Crystal	Space group	Case	Functional	Remark	Result	observed
TiNb₃Pd₁₂	P3̄m1	-	PBEsol	-	formation energy -0.46 eV per atom	-
Fe4Ni3	I4/mmm	-	PBEsol+DMFT	-	largest local d moment surviving at long times in the paramagnet 2.331 μ_B; highest instantaneous on-site magnetic moment of the d electrons 2.615 μ_B	-
Sn₂S₃Se	C2/m	+1% biaxial strain in the (001) plane	HSE06+D3(BJ)	-	calculated Eg 1.52 eV	-
Zr₄Ir₂Co	R3̄m	at 8 GPa	r2SCAN	-	a 4.521 Å; c lattice constant 21.93 Å; density 10.37 g cm⁻³; avg. NN distance rNN 2.743 Å; min. Zr–1NN distance 2.737 Å; longest Zr bond length in the first coordination shell 2.789 Å	-
Ga₂AlNAs₂	P3m1	on the lattice of Ga2AlNP2	r2SCAN	-	avg. NN distance rNN 2.141 Å; mean As-site bond distance (CN = 4) 2.325 Å	-
Ba2CN2H2	P-3m1	-	AM05	-	volume 20.3 Å^3/atom	-
LiNbO3-type ZnGeO₃	-	-	PBEsol	-	onset of the high-absorption region (α ≥ 10/μm) 3.461 eV; reflectivity R(λ = 589 nm) 16.02 %; optical constant n at 589 nm 2.334; k at 589 nm 0.025; optical constant n at 193 nm 2.283; k at 193 nm 0.695	-
NbTaInC	P3̄m1	-	SevenNet-l3i5 (machine-learned potential)	-	formation energy -0.43 eV per atom	-
MnRh	Pmma	-	r2SCAN	not the ground state; doubtful	volume 12.3 Å^3/atom	MnRh (Pm-3m): volume = 14.20 Å³/atom (diffraction)
hexagonal diamond Si	P6₃/mmc	+1.5% shear strain between [0001] and [1-100]	r2SCAN	-	hole effective mass (harmonic mean over directions) 0.261 m0; elastic strain energy 0.758 meV atom⁻¹; τ_shear 0.804 GPa	unstrained Si (Fd-3m): hole mass = 0.54 m_e
HgSbP	R3m	-	vdW-DF-C09	-	formation energy 0.13 eV per atom	-
BaGa₂PbO₆	R3̄	-	r2SCAN	-	volume 15.7 Å^3/atom	-
Y₃GaO₆	Cmc2₁	+2.4% uniaxial strain along [100]	r2SCAN	-	volume 13.5 Å^3/atom	-
GeSe₂	Pa3̄	-	MS2	-	density of electronic states g(E) within roughly 0.4 eV on either side of the Fermi level 0.301 states/eV per atom	-
Mn₂NiMoO₆	R3	-	PBEsol	doubtful	magnetic moment per atom 0.72 μB per atom	-
Ba₂RhZnSe₆	Fm3̄m	-	MACE-MPA-0 (machine-learned potential)	-	lowest zone-center optical phonon frequency (negative if imaginary) -88.23 cm^-1	-
Mo₂Pt₂Se₅Te₃	P3m1	-	rVV10	doubtful: the average over energy may be far from the value at the Fermi level itself, and can even change the other way	density of electronic states g(E) within roughly 0.4 eV on either side of the Fermi level 0.590 states/eV per atom	-
MoZn₅	P6̄2m	-	HSE06	-	lowest zone-center optical phonon frequency (negative if imaginary) 101.1 cm^-1	-
Ba₂LuBiO₆	Fm3̄m	-	HSE06	-	volume 15.5 Å^3/atom	-
Ni₆TeSe₇	Cm	-	HSE06	-	calculated Eg 0.00 eV	-
PdPt₂Si₄	R3̄m	-	CHGNet 0.3.0 (machine-learned potential)	-	volume 15.9 Å^3/atom	-
ZrSnTe4	Cmc21	+1.5% uniaxial strain along [010]	HSE06+D3	-	longest Te bond length in the first coordination shell 3.076 Å	-
Ta2Zn2C	R-3m	-	PBEsol	-	C33 222.1 GPa; C44 25.41 GPa; Poisson's ratio (Voigt–Reuss–Hill average) 0.377; polycrystalline longitudinal sound velocity 4.112 km s⁻¹; polycrystalline transverse sound velocity 1.829 km s⁻¹; Debye temperature (elastic) 253.1 K	-
SrAu₂F₁₂	P4̄m2	-	SG4	-	calculated Eg 1.91 eV	-